First-principles data

AgNbO3 (Pm-3m); r²SCAN; volume 12 Å³/atom; vs experiment: AgNbO3 (Pbcm): volume 12.15 Å³/atom (292 K, diffraction)